Calculated properties

When trigonal YGaN2 [P3m1] is calculated with PBEsol (remark: doubtful), the hole mass (harmonic mean over directions) is 1.618 m_e.
We ran PBEsol on hexagonal LiISe3 [P6_3] and found that its electron effective mass is 0.60 m_e.
When Na3OCl [Pm-3m] (+0.5% biaxial strain in the (001) plane) is calculated with r2SCAN, the density is 2.239 g/cm³, the mean distance to the nearest neighbour is 2.417 Å, the shortest distance from Na to its first shell of neighbours is 2.225 Å, the longest distance from Na to its first shell of neighbours is 2.240 Å and the strain normal to the (001) plane is -0.174 %.
When spinel-type Li2MoO4 is calculated with PET-OMAD-S (machine-learned potential), the lowest optical phonon at the zone centre (negative if imaginary) is 178.3 cm⁻¹, the mean lattice thermal conductivity at 300 K is 1.832 W/(m K) and the mean lattice thermal conductivity at 300 K with a single isotope of each element is 1.877 W/(m K).
When cubic TaNb2 [Fd-3m] (at the lattice parameters of TaV2) is calculated with PBEsol, the calculated band gap is 0.0 eV.
When LaAl2Ge2 [P-3m1] (+2% uniaxial strain along [0001]) is calculated with PBEsol, the lattice constant a is 4.250 Å, the lattice constant c is 7.070 Å, the density is 5.077 g/cm³, the mean distance to the nearest neighbour is 2.656 Å, the shortest distance from La to its first shell of neighbours is 3.107 Å and the longest distance from La to its first shell of neighbours is 3.107 Å. In the lab, unstrained LaAl2Ge2 (P-3m1) shows a = 4.297, c = 7.013 Å (diffraction).
We ran r2SCAN on TaWTi2 [Fm-3m] and found that its bulk modulus is 175 GPa.
When cubic Al3In [Pm-3m] is calculated with PBE, the formation energy is 0.1 eV/atom.